Calculated properties

We ran GGA-PBEsol on beta-tin and found that its volume is 27 Å³ per atom. Experimentally, it has a volume of 27.06 Å³/atom (298 K, diffraction). We ran GGA-PBEsol on wurtzite aluminum antimonide and found that its volume is 29 Å³ per atom. As measured, AlSb (F-43m) has a volume of 28.86 Å³/atom (diffraction). We ran GGA-PBE on a neutral Oᵢ center in orthorhombic antimony selenide (space group Pnma, no. 62) (40-atom cell, Sb-rich) (remark: doubtful: it includes the strain energy of another functional's geometry) and found that its formation energy is 0.1 eV. We ran GGA-PBE on a neutral P(Sb) center in trigonal B₂PSb (space group P3m1, no. 156) (36-atom cell, from the pure elements) and found that its formation energy is -1.9 eV. When cubic Co₄NbTi (space group F4̄3m, no. 216) is calculated with WC, the density of states within about 0.4 eV of the Fermi level is 1.517 states/eV per atom, the spin polarisation near the Fermi level is -10.62 % and the largest spin moment on one atom is 0.397 μB. We ran GGA-PBE on the (110) surface of TiMo (space group C2/m) (6.9 Å film) and found that its work function is 3.7 eV. When the hexagonal Fe₃Re (0001) surface (space group P6₃/mmc, no. 194) (10.0 Å film) is calculated with GGA-PBE (remark: doubtful: it includes the strain energy of another functional's geometry), the surface energy is 3.0 J/m². When NbWS2Se2 (space group Cm) is calculated with PBE+D3(BJ), the formation energy is -0.9 eV per atom. We ran GGA-PBEsol on a neutral Cu(P) center in hexagonal CuCaP (space group P6₃/mmc, no. 194) (24-atom cell, from the pure elements) and found that its formation energy is 3.2 eV. We ran GGA-PBEsol on a Hf(Ti) center (14-fold site) in orthorhombic titanium (space group Cmmm, no. 65) (under +3% of biaxial strain in the (10-10) plane, 8.33% Hf) and found that its density of states within about 0.4 eV of the Fermi level is 1.147 states/eV per atom. We ran PET-MAD-S 1.6 (machine-learned potential) on a neutral Sb vacancy in zinc-blende InSb (space group F-43m) (32-atom cell, In-rich) and found that its formation energy is 2.3 eV. We ran revPBE+D3(BJ) on the alpha-PbO2-type tin dioxide (010) surface (11.7 Å film) and found that its electron affinity is 6.1 eV. Measurements on SnO2 (P42/mnm) find an electron affinity of 4.8 eV. We ran WC on the MnP-type palladium monosilicide (001) surface (15.4 Å film) and found that its density of states within about 0.2 eV of the Fermi level is 0.381 states/eV per atom. When a neutral V(Zn) center in rhombohedral zinc tin nitride (space group R3m, no. 160) (28-atom cell) is calculated with GGA-PBEsol (remark: doubtful: the moment doesn't fit the electron count, so bands are partly filled on this k-mesh), the net spin moment of the cell is 1.63 μB and the largest spin moment on one atom is 0.297 μB. When orthorhombic TaCu₃Te₂Se₂ (space group Cmm2, no. 35) is calculated with GGA-PBEsol, the density is 6.898 g/cm³, the mean distance to the nearest neighbour is 2.470 Å, the lattice constant a is 8.022 Å, the lattice constant b is 8.240 Å, the lattice constant c is 5.716 Å and the mean distance from Te to its 4 nearest neighbours is 2.595 Å. We ran GGA-PBEsol on orthorhombic Cd₃F₂Br₃Cl (space group Fmm2, no. 42) (remark: doubtful: the cell and its end members may not have kept one structure) and found that its energy of mixing from Cd3F2Br4 and Cd3F2Cl4 in the I4/mmm structure is 0.544 meV/atom.